Simulation summary

| compound | space group | case | method | remark | result | experiment |
|---|---|---|---|---|---|---|
| TaZrCN | Pmm2, orthorhombic | - | r2SCAN-L | - | calculated band gap 0.0 eV | - |
| Ba2Pt2Zn | Immm, orthorhombic | - | PET-OMat-S (machine-learned potential) | - | volume 27 Å³ per atom | - |
| ScTiInAl | I4/mmm, tetragonal | at the lattice parameters of ZrScInAl | DFT-PBEsol | - | lowest optical phonon at the zone centre (negative if imaginary) 97.51 cm⁻¹ | - |
| AgCuO2 | C2/m, monoclinic | - | DFT (LDA) | doubtful: it includes the strain energy of another functional's geometry | energy relative to the Pmmm structure 16.03 meV/atom | - |
| Y2O3 | R-3c, rhombohedral | - | DFT-r2SCAN | - | energy of formation -3.8 eV per atom | Y2O3 (cubic, Ia-3): formation enthalpy -455.4 kcal/mol (298 K) |
| BiSbSe2Te | P21/m | at 3 GPa | rVV10 | without LO-TO splitting | top optical phonon 179 cm⁻¹ | BiSbSe2Te (alloy, R-3m) at ambient pressure: highest zone-centre phonon 186.6 cm⁻¹ (5 K, Raman) |
| Si3C | P-3m1, trigonal | uniaxial strain ∥ [11-20]: +3% | vdW-DF2 | without LO-TO splitting | top optical phonon 699 cm⁻¹ | - |
| Hf2TaNbGe2 | P-4m2, tetragonal | - | DFT-r2SCAN | - | energy of formation -0.6 eV per atom | - |
| BaSi | Cmcm | - | DFT-r2SCAN | - | energy of formation -0.5 eV per atom | formation enthalpy -100 kJ/mol (give or take 0.03, by Knudsen effusion) |
| SrYAl4 | F-43m | -0.5% biaxial strain in the (110) plane | DFT-PBEsol | without LO-TO splitting | top optical phonon 360 cm⁻¹ | - |
| Sc2InAl2N5 | C2/m | +2% biaxial strain in the (001) plane, other dimensions held | DFT-PBEsol | - | energy relative to the unstrained cell 12.40 meV/atom; mean in-plane stress, positive in tension 9.116 GPa | - |
| Rb2CuAuC4 | Pmmm, orthorhombic | - | MS2 | - | energy of mixing from RbCuC2 and RbAuC2 in the P42/mmc structure 0.005 meV/atom | - |
| CdMgSn | P4/nmm, tetragonal | at the lattice parameters of CdMnSn | rVV10 | - | calculated band gap 0.0 eV | - |
| Ti2HfMoC4 | P2/m, monoclinic | - | PBEsol+DMFT | - | largest lasting moment of a d shell in the paramagnet 0.110 μB; largest instantaneous moment of a d shell 1.727 μB; mass enhancement of the quasiparticles 1.069 | - |
| YPd4Ag | F-43m, cubic | - | HISS | - | lowest optical phonon at the zone centre (negative if imaginary) 37.03 cm⁻¹ | - |
| NbMn4In | F-43m, cubic | - | DFT-PBEsol | - | lowest optical phonon at the zone centre (negative if imaginary) 133.4 cm⁻¹ | - |